Computed values

r2SCAN+rVV10 gives AuCuRb2Br6 (I4/mmm) a cell volume per atom of 30.2 Å3/atom.
DFT-r2SCAN predicts that Ga2ZnNiSr2 (Ibam) has a cell volume per atom of 23.5 Å3/atom.
DFT-r2SCAN gives TcTlLiF6 (P-31c) a cell volume per atom of 16.4 Å3/atom.
DFT-r2SCAN gives Mg3K2RbH9 (R-3m) a cell volume per atom of 14.4 Å3/atom.
DFT-r2SCAN gives Ir2Rh4Fe3 (C2/m) a cell volume per atom of 13.4 Å3/atom.
r2SCAN+U predicts that Ba3Cr2PuO9 (P-3m1) has a cell volume per atom of 13.5 Å3/atom.
DFT-r2SCAN predicts that AlPd2Y6 (Immm) has a cell volume per atom of 26.5 Å3/atom.
DFT-r2SCAN gives Pt2Pd5Ni (I4/mmm) a cell volume per atom of 14.6 Å3/atom.
r2SCAN+rVV10 gives BeN2H6Cl2 (P2_1/c) a cell volume per atom of 11.1 Å3/atom.
DFT-r2SCAN gives Nb4C2PS (P-6m2) a cell volume per atom of 13.7 Å3/atom.
r2SCAN+U predicts that Np3PbK4O12 (Im-3m) has a cell volume per atom of 16.2 Å3/atom.
DFT-r2SCAN gives Pt4Ti2HfSb4 (I-42m) a cell volume per atom of 21.9 Å3/atom.
DFT-r2SCAN gives Sc5Cu4Ag (P4/mmm) a cell volume per atom of 17.5 Å3/atom.
r2SCAN+rVV10 predicts that Pu4BaS8 (C2/m) has a cell volume per atom of 32.0 Å3/atom.
DFT-r2SCAN gives Ga6Mg2Ge (Immm) a cell volume per atom of 18.3 Å3/atom.
r2SCAN+rVV10 predicts that BaLiSbSe3 (Pbam) has a cell volume per atom of 29.3 Å3/atom. When BaLiSbSe3 (Pbam) is measured, the volume is 29.05 Å³/atom (293 K, diffraction).
DFT-r2SCAN predicts that Co6Mn5Cr (Immm) has a cell volume per atom of 11.8 Å3/atom.
r2SCAN+rVV10 predicts that AgLiKCl3 (P2_1/m) has a cell volume per atom of 23.1 Å3/atom.
DFT-r2SCAN predicts that Zn2Pd5Mn (I4/mmm) has a cell volume per atom of 14.4 Å3/atom.
DFT-r2SCAN predicts that La2Rh (Cmcm) has a cell volume per atom of 29.2 Å3/atom.
DFT-r2SCAN gives NiCuBiSe3 (P2_12_12_1) a cell volume per atom of 21.8 Å3/atom.
DFT-r2SCAN gives Ga5Ag3Mg4 (P-1) a cell volume per atom of 18.6 Å3/atom.
DFT-r2SCAN gives Zn2(OH)3Cl (Pnma) a cell volume per atom of 11.0 Å3/atom.
DFT-r2SCAN predicts that Au5Cu2Pd4 (C2/m) has a cell volume per atom of 15.9 Å3/atom.
r2SCAN+rVV10 predicts that SnPb3Sr4Te8 (R-3m) has a cell volume per atom of 35.6 Å3/atom.
DFT-r2SCAN gives RhNi4Y (Cmmm) a cell volume per atom of 13.9 Å3/atom.
r2SCAN+U predicts that Fe5O2F8 (P2_1) has a cell volume per atom of 11.7 Å3/atom.
DFT-r2SCAN predicts that RhSi (P21/c) has a cell volume per atom of 13.2 Å3/atom. As measured, it has a volume of 13.04 Å³/atom (diffraction).
r2SCAN+rVV10 gives TaNa5S4Br2 (Amm2) a cell volume per atom of 26.2 Å3/atom.
DFT-r2SCAN gives Al3PtY4 (Pmm2) a cell volume per atom of 24.1 Å3/atom.
DFT-r2SCAN predicts that Sn4Au3RhLa2 (P-4m2) has a cell volume per atom of 23.9 Å3/atom.
DFT-r2SCAN gives CaNa2Ge (Pmmn) a cell volume per atom of 26.4 Å3/atom.